Computed values

1. orthorhombic MgZn₃S₄ (Pmm2, no. 25): DD-PBE0 theoretical direct band gap 3.893 eV [experimental value: Zn0.75Mg0.25S (alloy, P63mc): band gap = 3.95 eV (film, 300 K, optical transmission)]
2. beta1-Ni₃Si: PBEsol (remark: doubtful) electron-phonon coupling parameter 0.108, electronic mean free path ℓ at 300 K 10.87 nm
3. tetragonal YNi₂GeP (I4mm, no. 107), lattice fixed to that of YRu₂GeP: r2SCAN mean nearest-neighbor separation 2.495 angstrom, average distance from the Ni site to its 4 nearest neighbors 2.359 angstrom
4. cubic Sc₄PSe₃ (Pm3̄m, no. 221): r2SCAN average volume per atom 19.9 Å^3/atom